First-principles data

Compound & Space group & System & Functional & Remark & Result & observed \\
\hline
In2CoNiSn2 & R3m & -0.8% biaxial strain in the (11-20) plane & DFT (LDA) & - & density of states within about 0.2 eV of the Fermi energy 0.559 states/eV per atom; strain energy 1.234 meV per atom; mean biaxial stress (tension positive) -1.462 GPa & - \\
monoclinic NiIrPt4Al8 & No. 10 & - & DFT-HSE06 & - & computed band gap 0.00 eV & - \\
tetragonal RbNa2VO4 & No. 121 & cell parameters taken from KNa2VO4 & DD-r2SCANH & - & computed minimum direct band gap 7.631 eV & - \\
monoclinic C10H24N2NiO6 & No. 5 & - & r2SCAN+rVV10 & doubtful: two programs disagree under rVV10 & lattice constant b 6.369 Å & a = 9.85, b = 6.428, c = 13.097 Å (single crystal, 150 K, single-crystal X-ray diffraction, on the paper's own axes) \\